First-principles data

AlGaIn2P4 (Cm, monoclinic)
functional: HSE06@PBE
theoretical E_g^dir: 1.738 eV

Sn3Si5 (Cm, monoclinic)
functional: PET-MAD-S 1.6 (machine-learned potential)
average volume per atom: 25.2 Å^3/atom

NiFe4 (Fmmm, orthorhombic)
functional: r²SCAN
average volume per atom: 11.5 Å^3/atom

monoclinic LiBO2, N(O) center (4-fold site), site fraction 1/16
functional: r²SCAN
total spin moment m_s of the cell: 1 μB
highest spin magnetic moment among all atomic sites: 0.604 μB

AlInCu2O4 (P-1, triclinic), Zn(Al) center, site fraction 1/4
functional: PBE
unit-cell parameter a: 3.156 angstrom
lattice parameter b: 5.487 angstrom
lattice parameter c: 6.038 angstrom
mean distance between the dopant and its 6 nearest neighbours: 2.181 angstrom
per-atom volume change ΔV/V_0: 1.872 %

ZnSiN2 (R-3m, rhombohedral)
functional: HSE06@PBE
theoretical E_g^dir: 4.245 eV

ZrGe5N8 (R-3m, rhombohedral), Zr(Ge)⁰ center (4-fold site), 28 atoms per supercell, pure elements as reference
functional: SevenNet-l3i5 (machine-learned potential)
formation enthalpy: -2.96 eV

alpha-AlF3 (R-3c)
functional: PET-MAD-S 1.6 (machine-learned potential)
B_0: 43 GPa
measured: bulk modulus = 53.06 GPa (powder, 295 K, diamond-anvil X-ray diffraction)

Zn3Hg2S5 (P1, triclinic)
functional: PBEsol
theoretical widest gap in the density of states around E_F: 0.307 eV
theoretical E_LUMO − E_HOMO: 0.307 eV

GaIn3Sb4 (Cm, monoclinic), (010) facet, t_film = 6.9 Å
functional: LDA
conduction band minimum below the vacuum level: 4.57 eV

Au2Sr (P6/mmm, hexagonal), (11-20) facet, t_film = 7.2 Å
functional: PBE
E_vac − E_F: 3.50 eV

Cu2SrSb2 (Cmme, orthorhombic), Zn(Cu) center (4-fold site), site fraction 1/12
functional: PBEsol
unit-cell parameter a: 6.412 angstrom
lattice parameter b: 6.422 angstrom
lattice parameter c: 10.67 angstrom
mean distance between the dopant and its 4 nearest neighbours: 2.707 angstrom
per-atom volume change ΔV/V_0: 0.599 %